SnSi6C (P-42m)
functional: BLYP
cell volume per atom: 19.9 Å³/atom

YC2 (Fmmm, no. 69)
functional: r2SCAN
cell volume per atom: 13.9 Å³/atom
measured: YC2 (I4/mmm): volume = 13.95 Å³/atom (diffraction)

Ba3Bi4O9 (R32, no. 155)
functional: PBEsol
cell volume per atom: 19.1 Å³/atom

Ti4C2SbAs (P-6m2)
functional: PBEsol
cell volume per atom: 13.7 Å³/atom

VNb3CN3 (P3m1, no. 156)
functional: SevenNet-l3i5 (machine-learned potential)
cell volume per atom: 10.7 Å³/atom

ZrAuCuIn (F-43m, no. 216)
functional: PET-MAD-S 1.6 (machine-learned potential)
cell volume per atom: 18.0 Å³/atom

C15 TaV2
functional: PBEsol
cell volume per atom: 14.6 Å³/atom
measured: volume = 15.29 Å³/atom (diffraction)

TiIrGeSi (Cmmm, no. 65)
functional: HSE06
remark: doubtful: it relaxed to a cell whose proportions differ from the given one's by over 8%
cell volume per atom: 14.3 Å³/atom

PbF4 (I4/mmm, no. 139), +1.5% equibiaxial strain in (001)
functional: rev-vdW-DF2
cell volume per atom: 15.4 Å³/atom
measured: unstrained PbF4 (I4/mmm): volume = 14.48 Å³/atom (diffraction)

SnHgSeTe (P6_3mc, no. 186)
functional: rVV10
cell volume per atom: 34.8 Å³/atom

Cu4MnSe4 (I-42m, no. 121)
functional: N12
cell volume per atom: 18.8 Å³/atom

Cu2Al (P-3m1, no. 164)
functional: r2SCAN
cell volume per atom: 12.3 Å³/atom

GaH3 (Immm, no. 71)
functional: r2SCAN+D3(BJ)
cell volume per atom: 9.0 Å³/atom

CdAl2SeTe3 (P1, no. 1)
functional: HSE06
cell volume per atom: 31.3 Å³/atom

Ti3S2Se4 (P3m1, no. 156)
functional: LDA
cell volume per atom: 19.2 Å³/atom

Hf2ZrGa3 (Cmmm, no. 65), +2.25% equibiaxial strain in (001)
functional: rMS-RPBEl
cell volume per atom: 18.8 Å³/atom